DFT results

At the PBEsol level, HfZrGe2Se8 (P2) (remark: doubtful: it relaxed to a cell whose proportions differ from the given one's by over 8%) shows a mean atomic volume of 26.1 Å³/atom.
According to AM05, Pd3Co3GeSi2 (P-6) has an electronic density of states near the Fermi level (within about 0.2 eV) of 0.968 states/eV per atom, a degree of spin polarisation around E_F of -47.77 % and a highest spin magnetic moment among all atomic sites of 0.597 μB.
According to HSE06, a sheet of VCrCl6 (+1% uniaxial strain in its plane, at right angles to a shortest lattice vector) has a highest spin magnetic moment among all atomic sites of 2.955 μB.
At the PBE+U level, LiVSeO4 (Pnma) shows a mean atomic volume of 11.9 Å³/atom.
At the GFN1-xTB (tight binding) level, Sn3Si5 (P-43m) shows a mean atomic volume of 25.6 Å³/atom.
At the PBE0 level, BiInSe2Te (R3m) shows a theoretical E_g of 1.28 eV.
According to MACE-MPA-0 (machine-learned potential), Pt3Pd3Sb2 (I-4m2) has a bulk modulus K of 169 GPa.
According to LDA, In3Sb (Pmm2) has an electronic density of states near the Fermi level (within about 0.2 eV) of 0.428 states/eV per atom and an avg. Fermi velocity v_F of 8.885 10⁵ m/s.
At the r²SCAN level, SnC (P63mc) (+3% biaxial strain in the (0001) plane) shows a relative change in the (0001) interplanar spacing of -0.968 %.
At the LAK level, δ-AuSn (+2% uniaxial strain along [11-20]) shows a mean atomic volume of 25.1 Å³/atom. Experiment gives unstrained AuSn (P63/mmc) a volume of 22.35 Å³/atom (diffraction).
According to r²SCAN, CaFe2Si2O8 (P-3c1) has a magnetic moment per atom of 0.00 Bohr magnetons per atom.
At the MS2 level, PbIn (R-3m) shows an electronic density of states near the Fermi level (within about 0.2 eV) of 0.446 states/eV per atom and an avg. Fermi velocity v_F of 12.57 10⁵ m/s.